| formula | symmetry | case | theory | remark | result | lab value |
|---|---|---|---|---|---|---|
| wurtzite gallium mononitride | No. 186 | (10-10) facet, film thickness 11.2 Å | HSE06@PBE | - | computed E_g (direct) 2.646 eV | bulk GaN (hexagonal, P63mc): band gap 3.4 eV |
| 3R-WS2 | R3m | - | PBEsol+D3(BJ)-ATM+SOC | - | CBM effective mass 0.46 m_0 | - |
| Sc2InGaO6 | R3 | neutral Sc interstitial, 40-atom cell | GGA-PBE | - | maximum atomic displacement in the host lattice 0.629 Å | - |
| trigonal ordered Ge0.75Si0.25 | No. 156 | (11-20) facet, H-passivated thin film, t = 11.9 Å | GGA-PBE | - | ionization energy 4.40 eV | - |
| cubic zinc monoselenide | - | - | AM05 | - | V/N 23.2 Å3/atom | volume 22.55 Å³/atom (diffraction) |
| rhombohedral CGe4Si5 | No. 160 | (11-20) facet, film thickness 7.5 Å | GGA-PBEsol | - | density of states within about 0.2 eV of the Fermi energy 0.263 states/eV per atom | - |
| orthorhombic ordered In0.5Al0.5P | No. 26 | - | r²SCAN | - | computed bandgap energy 1.79 eV | In0.5Al0.5P (alloy, F-43m): smallest direct gap 2.61 eV (film, 6e+17 carriers per cm³, p-type cladding layer in laser structure, photoreflectance) |
| trigonal AlMoNb | No. 156 | (11-20) facet, film thickness 11.3 Å | revPBE | doubtful: it includes the strain energy of another functional's geometry | γ_surf 2.12 J m⁻² | - |